- Ni3Ca4O10 (Pbca, No. 61): r²SCAN net magnetization 0.00 μ_B/atom
- ZrAgRbSeS2 (Cmcm, No. 63), (1 1 0) face: r2SCAN+rVV10 surface formation energy 0.52 J m-2
- Ga25K9As20 (P-43m, No. 215): r2SCAN+rVV10 density 4.81 g/cc, ΔE vs. competing phases 37 meV atom⁻¹, cohesive energy 3.12 eV/atom
- Hg2CaO2 (P63/mmc, No. 194): r²SCAN density 8.02 g/cc, ΔE vs. competing phases 32 meV atom⁻¹, cohesive energy 3.24 eV/atom
- OsCdK2O6 (Fm-3m, No. 225): HSE calculated band-gap energy 2.39 eV
- TlCu2O4 (I41/a), (211) surface: r2SCAN+U+rVV10 surface formation energy 1.28 J m-2
- Zr4BN (C2/m, No. 12): r²SCAN calculated band-gap energy 0.00 eV
- AlB2-type MnB2: r2SCAN+rVV10 density 5.42 g/cc, ΔE vs. competing phases 7 meV atom⁻¹, cohesive energy 5.71 eV/atom, density of states at the Fermi energy 0.08 per eV per atom; vs expt.: density 5.37 g/cm³ (X-ray density)
- Pd8Au7In3 (Amm2): r2SCAN+rVV10 volume 16.4 Å³ per atom
- Ta6CN2 (P312, No. 149): GGA-PBEsol net magnetization 0.00 μ_B/atom
- AuScGe (P63mc, No. 186): r²SCAN heat of formation -0.79 eV/atom
- CsCl-type MnHg (Pm-3m): r²SCAN heat of formation 0.04 eV/atom; vs expt.: formation enthalpy -1 kcal/mol
- Hg3MgSe4 (P-43m, No. 215), (1 0 0) face: r2SCAN+rVV10 surface formation energy 0.27 J m-2
- Th2Cu2Ce5O16 (Fddd, No. 70): r2SCAN+U elastic shear modulus 70 GPa, elastic modulus 186 GPa
- ZnGeN2 (I-42d): HSE calculated band-gap energy 3.00 eV; vs expt.: ZnGeN2 (orthorhombic, Pna21): band gap 3.3 eV (direct)
- ScInSe2 (P63/mmc): r²SCAN heat of formation -1.36 eV/atom
- cubic inverse perovskite Ca3SiO: GGA-PBEsol net magnetization 0.00 μ_B/atom
- LiKO (Cmce, No. 64), (1 0 0) face: r²SCAN ionization potential (semilocal DFT) 1.76 eV, electron affinity (semilocal DFT) -1.36 eV
- Sr2TeSe (R-3m, No. 166): r2SCAN+rVV10 net magnetization 0.00 μ_B/atom
- tetragonal perovskite SnTiO3: r2SCAN+rVV10 B0 85 GPa; vs expt.: SnTiO3 (R-3): bulk modulus 23 GPa (synchrotron powder diffraction in a diamond anvil cell to 19 GPa)
- CuNb2O6 (Immm): r2SCAN+U heat of formation -2.48 eV/atom
- TaHf6GdO16 (P1, No. 1): r²SCAN elastic shear modulus 75 GPa, elastic modulus 192 GPa
- MgZnAlO5B (Pbam, No. 55): r²SCAN net magnetization 0.00 μ_B/atom
- PaLaC2 (R-3m, No. 166), (10-17) face: r2SCAN+rVV10 work function φ 2.26 eV
- CoWSi (Ama2, No. 40): r²SCAN RMS Fermi velocity vF,rms 2.99 10⁵ m/s, Drude plasma frequency for E ∥ a 2.57 eV, intraband plasma frequency for b-axis polarisation 1.91 eV, intraband plasma frequency for c-axis polarisation 1.50 eV
- B2S2O9 (C2, No. 5): HSE calculated smallest direct gap 9.37 eV
- Mo3RbO9 (C2, No. 5), (0 0 1) face: HSE06, as a correction to r2SCAN (remark: from the mean of two faces 0.6 eV apart; the crystal distorts in a learned potential) HSE06 ionisation potential (IP) for the lowest-energy facet 6.97 eV, HSE06 electron affinity 4.47 eV
- BeSiAsP (Cc): r²SCAN net magnetization 0.00 μ_B/atom
- Al4Cu4TeS7 (Pm, No. 6), H interstitial: r2SCAN, against HSE06's band edges position of the defect's donor level below E_CBM 1.40 eV, formation energy of H_i⁺ at the VBM relative to H2 gas 1.68 eV
- Fe7N2 (C2221), (100) surface: r²SCAN work function φ 4.23 eV
- NaSrCaHf2TaO9 (Pnma): HSE net magnetization 0.00 μ_B/atom
- TaNiRh (I4mm): r²SCAN B0 243 GPa